DFT results

[r2SCAN meta-GGA] Ca₂RhO₄ [I4/mmm] (remark: doubtful: two programs disagree under PBEsol): lattice constant a = 3.822 Å, mean distance from the Rh site to its 6 nearest neighbours = 1.949 Å
[r2SCAN meta-GGA] La4ZnCd2HgSi4 [C2], at 3 GPa: density of states within about 0.4 eV of the Fermi level = 0.545 states/eV per atom
[EAM (force field)] PdNiAu₆ [I4/mmm], -1% (001) biaxial strain: volume = 16.0 Å³ per atom
[rev-vdW-DF2] ZrSeTe [C2/m], +1.6% uniaxial strain along [010], other dimensions held: density of states within about 0.2 eV of the Fermi level = 0.161 states/eV per atom, energy relative to the unstrained cell = 1.635 meV/atom, uniaxial stress, positive in tension = 1.275 GPa
[r2SCAN meta-GGA] ReNi₅Al [P4/mmm], lattice fixed to that of MnNi₅Al: elastic Debye temperature = 360.6 K
[MACE-MPA-0 (machine-learned potential)] In₃P₂Sb [I4/mmm], under 1 GPa pressure: volume = 23.4 Å³ per atom
[GGA-PBEsol] LiSr2AgP2 [P-6m2] (remark: without LO-TO splitting): top optical phonon = 414 cm⁻¹
[DFT-LDA] AgTaO3 [Pm-3m]: calculated smallest direct gap = 2.181 eV
[r2SCAN meta-GGA] Ti₄CoCu₈Al₃ [P4/mmm], under 4 GPa pressure: lattice constant a = 2.861 Å, lattice constant c = 25.45 Å, density = 6.694 g/cm³, mean distance to the nearest neighbour = 2.529 Å, shortest distance from Co to its first shell of neighbours = 2.425 Å, longest distance from Co to its first shell of neighbours = 2.425 Å
[PET-OMAD-S (machine-learned potential)] KAuC₂N₂ [R3̄m] (remark: without LO-TO splitting): top optical phonon = 2174 cm⁻¹ [experiment: KAuC2N2 (R-3): highest zone-centre phonon = 2176 cm⁻¹ (single crystal, 295 K, Raman)]
[r2SCAN+rVV10] FePTe4 [C2/m]: density = 6.653 g/cm³, mean distance to the nearest neighbour = 2.554 Å, lattice constant a = 12.23 Å, lattice constant b = 3.705 Å, lattice constant c = 6.694 Å, β of the conventional cell = 100.5 °
[HSE06 hybrid DFT] RhCuF₆ [C2/m], C2/m-ordered, unlike-pair fraction 33% (remark: doubtful: it includes the strain energy of another functional's geometry): energy relative to the C2/m order with 100% unlike pairs = 65.74 meV/atom